Computed values

We ran PBEsol on NaKSe (P4/nmm) (in the unit cell of NaAgSe) and found that its harmonic mean of the directional hole effective masses is 1.654 m0, its arithmetic mean of the Voigt and Reuss shear moduli is 4.89 GPa, its Young's modulus E in the Hill approximation is 14.32 GPa, its second-order elastic constant C11 is 79.52 GPa and its second-order elastic constant C12 is 60.06 GPa. We ran LDA on GaSc₃O₆ (R3̄) and found that its formation energy per atom is -3.49 eV atom⁻¹. When ordered In₀.₅Al₀.₅N (P3m1) is calculated with PBE (remark: doubtful: it includes the strain energy of another functional's geometry), the formation energy per atom is -0.50 eV atom⁻¹. When diamond cubic Si (Fd3̄m) is calculated with PBE, the average volume per atom is 20.5 A^3/atom. In the lab, Si (Fd-3m) shows a volume of 20.02 Å³/atom (diffraction). We ran PET-OMat-S (machine-learned potential) on Pd4SiGe3 (Pm) and found that its K0 is 127 GPa. We ran PET-MAD-S 1.6 (machine-learned potential) on YPt2 (Fd-3m) and found that its arithmetic mean of the Voigt and Reuss shear moduli is 70.94 GPa, its Young's modulus E in the Hill approximation is 184.2 GPa, its second-order elastic constant C11 is 222.3 GPa, its second-order elastic constant C12 is 117.1 GPa, its second-order elastic constant C44 is 86.67 GPa and its Poisson's ratio from the Hill-averaged bulk and shear moduli is 0.298. We ran LDA on Al₄N₃Sb (P3m1) (2 GPa) and found that its average volume per atom is 13.5 A^3/atom. When 3C-SiC (F-43m) is calculated with PET-MAD-S 1.6 (machine-learned potential), the E − E(R3m) is -2.11 meV per atom. We ran PBEsol on Ti₂LaNaS₆ (P4/mmm) and found that its formation energy per atom is -1.43 eV atom⁻¹. We ran HSE06@PBE on Zn₃Hg₂CdSe₆ (Cm) and found that its calculated VBM–CBM gap is 1.08 eV. When MgCdIn4Te8 (F-43m) is calculated with LDA, the density of electronic states g(E) within roughly 0.4 eV on either side of the Fermi level is 0.116 states/eV per atom. We ran revTPSS on SnHfSr₂O₆ (Fm3̄m) (remark: doubtful: it includes the strain energy of another functional's geometry) and found that its formation energy per atom is -2.85 eV atom⁻¹. When AlInCu₂O₅ (P6₃/mmc) is calculated with MACE-MPA-0 (machine-learned potential) (remark: without LO-TO splitting), the highest Γ-point phonon frequency is 527 1/cm. We ran vdW-DF2 on NiPdGeSi (Pmn2₁) and found that its calculated VBM–CBM gap is 0.00 eV. We ran LDA on a sheet of MoSe2 (+2% biaxial strain in its plane) and found that its calculated VBM–CBM gap is 1.42 eV. When ordered AlP₀.₇₅As₀.₂₅ (I4̄2m) is calculated with r2SCAN, the average volume per atom is 21.0 A^3/atom. When fcc Ir (Fm3̄m) is calculated with PBE, the K0 is 354 GPa. Experimentally, it has a bulk modulus of 355 GPa. When Zn2CdPb (F-43m) is calculated with PBEsol, the average volume per atom is 20.9 A^3/atom. We ran Stillinger-Weber (force field) on ordered Cd₀.₅Zn₀.₅Se (R3m) (+3% isotropic strain within the (0001) plane) and found that its frequency of the lowest Γ-point optical mode (negative values denote imaginary frequencies) is 70.54 1/cm. When a sheet of GeS is calculated with BLYP, the EA is 2.86 eV. When Sn₂Au₃Co₃ (R3m) is calculated with LDA, the net magnetization is 0.43 Bohr magnetons per atom. When WTiAg₂O₆ (R3) is calculated with PBEsol (remark: doubtful), the harmonic mean of the directional hole effective masses is 1.804 m0. When zinc-blende AlAs is calculated with r2SCAN, the K0 is 76 GPa. When AlAs (F-43m) is measured, the bulk modulus is 77.2 GPa. We ran optB88-vdW on rock-salt LaS and found that its formation energy per atom is -2.44 eV atom⁻¹. Experiment gives it a formation enthalpy of -455 kJ/mol (298 K, thermochemical tables).